First-principles data

When SiGe (Cm) (+1.2% biaxial strain in the (001) plane) is calculated with Tersoff (force field), the cell volume per atom is 21.6 Å³ per atom.
When As5GaIn5P (P3m1) (-0.75% biaxial strain in the (0001) plane) is calculated with TPSS, the computed VBM–CBM gap is 0.00 eV.
When fcc nickel is calculated with SCAN, the cell volume per atom is 10.3 Å³ per atom. In experiments on it, the volume is 10.94 Å³/atom (diffraction).
We ran GGA-PBE on CuLiMn2O4 (P-1) (-2.4% biaxial strain in the (001) plane) and found that its magnetic moment is 1.00 μ_B/atom.
We ran HSEsol on a free-standing 2D crystal of MoSeTe and found that its computed smallest direct gap is 1.949 eV.
We ran PET-OMAD-S (machine-learned potential) on CdS5Zn4 (R3m) and found that its cell volume per atom is 20.3 Å³ per atom.
We ran r²SCAN on GaIn2N5Sc2 (Cm) (+4.5% shear strain between [100] and [010]) and found that its conduction-band effective mass is 0.22 m_e.
We ran HSEsol on O6PbSr2Ti (Amm2) (at 6 GPa) and found that its computed smallest direct gap is 3.152 eV.